DFT results

Calculations on trigonal La2O5SeY2 in P-3m1, No. 164 with r2SCAN meta-GGA yield an atomic volume of 16.9 Å³/atom. With r2SCAN meta-GGA, we obtain for hexagonal AlC3W4 in P6_3/mmc, No. 194 an atomic volume of 11.7 Å³/atom. With r2SCAN meta-GGA, we obtain for tetragonal Al10Si2Sr3 in I4/mmm, No. 139 an atomic volume of 21.5 Å³/atom. Calculations on rhombohedral KMo2Nb3O14 in R-3m, No. 166 with HSE06 hybrid DFT yield an atomic volume of 16.2 Å³/atom. With r2SCAN meta-GGA, we obtain for tetragonal MoPt in P4/nmm, No. 129 (spin polarization neglected) an atomic volume of 15.4 Å³/atom. With HSE06+D3, we obtain for hexagonal As2Mg4Te in P6_3/mmc, No. 194 an atomic volume of 21.3 Å³/atom. Experimentally, Ba3GeI2 (Fddd) has a volume of 43.70 Å³/atom (diffraction). Calculations on monoclinic Ba3GeI2 in C2/m, No. 12 with r2SCAN meta-GGA yield an atomic volume of 44.8 Å³/atom. Calculations on cubic protactinium carbide in Fm-3m, No. 225 with r2SCAN meta-GGA yield an atomic volume of 16.4 Å³/atom. With r2SCAN meta-GGA, we obtain for CaMg3Ni2H8 in P21 an atomic volume of 10.2 Å³/atom. Measurements on As4Cu6Hg3S12 (R3) find a volume of 20.43 Å³/atom (diffraction). Calculations on rhombohedral As4Cu6Hg3S12 in R3, No. 146 with HSE06 hybrid DFT yield an atomic volume of 20.8 Å³/atom. With r2SCAN meta-GGA, we obtain for Ta3Co2Ir9Cd4 in Cmmm an atomic volume of 15.5 Å³/atom. With HSE06+D3, we obtain for triclinic H4In3O8Tl in P-1, No. 2 an atomic volume of 10.0 Å³/atom.